At the r2SCAN+D3(BJ) level, Sb<sub>2</sub>SnSe<sub>5</sub> [P1, No. 1] shows a lattice constant a of 6.544 Å, a cell length b of 6.847 Å and a c lattice constant of 7.012 Å.
At the rigid-ion Morse (force field) level, α-cristobalite SiO<sub>2</sub> [P4<sub>1</sub>2<sub>1</sub>2, No. 92] shows a mean atomic volume of 13.3 Å3/atom. In the lab, it shows a volume of 14.40 Å³/atom (338 K, diffraction).
At the DD-RSH-CAM level, anatase (TiO<sub>2</sub>) shows a calculated largest gap near E<sub>F</sub> of 4.743 eV and a calculated energy of the lowest unoccupied state relative to the highest occupied state of 4.743 eV. Experimentally, TiO2 (I41/amd) has a band gap of 3.2 eV (anatase, bulk).
At the PBEsol level, NbW<sub>3</sub> [Fm-3m, No. 225] shows a density of states within about 0.4 eV of the Fermi energy of 0.414 states/eV per atom.
According to HSE03, Sr2Pt3Sn [R-3m] has a density of states within about 0.4 eV of the Fermi energy of 0.385 states/eV per atom.
At the HISS level, the (100) CdC<sub>4</sub>N<sub>2</sub>H<sub>4</sub>Cl<sub>2</sub> surface [C2/m, No. 12] (11.5 Å film) shows a CBM depth below vacuum of 3.51 eV.
According to r2SCAN, copper on the nickel site (5-fold site) in HfTi<sub>2</sub>Ni<sub>2</sub>Si<sub>3</sub> [Pm, No. 6] (1 in 8) has a lattice constant a of 4.583 Å, a cell length b of 3.612 Å, a c lattice constant of 7.040 Å, an avg. dopant–NN distance (5 neighbors) of 2.455 Å and a volume change per atom of 0.363 %.
According to r2SCAN, Nb substituting for V in TiVMo6 [P4/mmm] (1 in 4) has a density of states within about 0.4 eV of the Fermi energy of 0.625 states/eV per atom.
At the r2SCAN level, IrRhAl<sub>2</sub> [Fm-3m, No. 225] shows a lattice constant a of 5.972 Å, a density of 10.88 g/cm^3, a mean NN distance of 2.586 Å and a minimum atomic pair distance r<sub>min</sub> of 2.586 Å.
According to PBEsol, selenium on the sulfur site (next to 2 Au) in LaAuS<sub>2</sub> [Pc, No. 7] (1 in 16) has a substitution energy of 0.38 eV.
At the rMS-RPBEl level, the (110) TaNbMoCr surface [F-43m, No. 216] (8.9 Å film) (remark: doubtful: it includes the strain energy of another functional's geometry) shows a surface energy σ of 2.72 J/m².
According to r2SCAN, the (11-20) surface of CsMnInCl6 [P312] (9.8 Å film) has a CBM depth below vacuum of 3.74 eV.
According to PBEsol, Y<sub>3</sub>Sc<sub>4</sub>N<sub>7</sub> [I4mm, No. 107] has a calculated energy of the lowest unoccupied state relative to the highest occupied state of 0.000 eV.
At the HSE06 level, the (101) SrCa<sub>2</sub>Au<sub>3</sub> surface [P4/mmm, No. 123] (10.3 Å film) shows a density of states within about 0.2 eV of the Fermi energy of 0.529 states/eV per atom.
According to optPBE-vdW, the (110) Co<sub>2</sub>ZnSi surface [P4/mmm, No. 123] (11.4 Å film) (remark: doubtful: it includes the strain energy of another functional's geometry) has a surface energy σ of 1.77 J/m².
At the PBEsol level, CrCo<sub>5</sub> [Amm2, No. 38] (remark: doubtful; without LO-TO splitting) shows a highest optical phonon frequency at Γ of 310 cm^-1.
According to r2SCAN, a neutral yttrium-on-zinc antisite in Y<sub>2</sub>CoZn [P4/mmm, No. 123] (32-atom cell) has a density of states within about 0.4 eV of the Fermi energy of 0.599 states/eV per atom, a spin polarization near the Fermi level of 4.03 %, a net μ<sub>spin</sub> per cell of 6.317 Bohr magnetons and a maximum spin magnetic moment on a single atom of 1.525 Bohr magnetons.
At the BEEF-vdW level, the (110) LiAuS<sub>2</sub> surface [C2/m, No. 12] (12.6 Å film) shows a surface energy σ of 0.54 J/m².
According to HSE06, Hg<sub>2</sub>Zn<sub>6</sub>SeS<sub>7</sub> [Pm, No. 6] (far pair) has a calculated largest gap near E<sub>F</sub> of 2.146 eV, a calculated energy of the lowest unoccupied state relative to the highest occupied state of 2.146 eV and a defect–defect interaction energy (negative if attractive) of -0.013 eV.
According to HSE06, the (101) surface of Ca5Ag4Zn [P4/mmm] (3.6 Å film) has a calculated E<sub>g</sub> of 0.00 eV.
According to HSE06, a neutral fluorine interstitial in BaUO<sub>4</sub> [Pbcm, No. 57] (24-atom cell) has a calculated energy of the lowest unoccupied state relative to the highest occupied state of 2.098 eV, a net μ<sub>spin</sub> per cell of 1 Bohr magnetons and a maximum spin magnetic moment on a single atom of 0.671 Bohr magnetons.
At the PBEsol level, the (001) surface of Ir2O2F3 [C2/c] (8.1 Å film) shows a surface energy σ of 1.45 J/m².
According to r2SCAN, the (110) Ba<sub>3</sub>In<sub>2</sub>Ge<sub>4</sub> surface [C2/m, No. 12] (8.4 Å film) (remark: doubtful: the gap is so narrow that the bands may be crossed or inverted) has a calculated E<sub>g</sub> of 0.12 eV.
At the r2SCAN level, a neutral Ta vacancy in TaNb7 [I4/mmm] (32-atom cell) shows a density of states within about 0.4 eV of the Fermi energy of 1.333 states/eV per atom.
At the HSEsol level, Ti substituting for Co in fluorite-type CoSi2 [Fm-3m] (1 in 8) shows a density of states within about 0.4 eV of the Fermi energy of 0.203 states/eV per atom.
According to PET-OMat-S (machine-learned potential), InAuZrTe<sub>3</sub> [Cmcm, No. 63] has a mean atomic volume of 28.8 Å3/atom.
According to mTASK, the (11-20) BeCdSSe surface [P3m1, No. 156] (17.1 Å film) has a CBM depth below vacuum of 2.25 eV.
According to PBEsol, RuIr3Co [C2/m] has a frequency of the lowest Γ-point optical mode (negative values denote imaginary frequencies) of 79.08 cm^-1.
At the LC-ωPBE level, MgGeSbAs [I2<sub>1</sub>2<sub>1</sub>2<sub>1</sub>, No. 24] (remark: doubtful: it includes the strain energy of another functional's geometry) shows a mixing enthalpy with respect to I-42d MgGeAs<sub>2</sub> and I-42d MgGeSb<sub>2</sub> of 26.89 meV atom⁻¹.
According to r2SCAN, PbSnSeTe [Pmm2, No. 25] has a lattice constant a of 4.417 Å, a cell length b of 6.312 Å and a c lattice constant of 9.023 Å.
According to MS0, rhodium on the beryllium site in B3 BeSe (1 in 27) has a calculated largest gap near E<sub>F</sub> of 1.206 eV and a calculated energy of the lowest unoccupied state relative to the highest occupied state of 0.755 eV. Experiment gives undoped BeSe (F-43m) a band gap of 4.2 eV.
At the HSE06+D3(BJ) level, SiSe2 [P21/c] shows a ΔE<sub>f</sub> of -0.50 eV atom⁻¹. In experiments on SiSe2 (phase not stated), the formation enthalpy is -177.6 kJ/mol, or -0.6136 eV/atom (single crystal, 298.15 K, fluorine combustion calorimetry).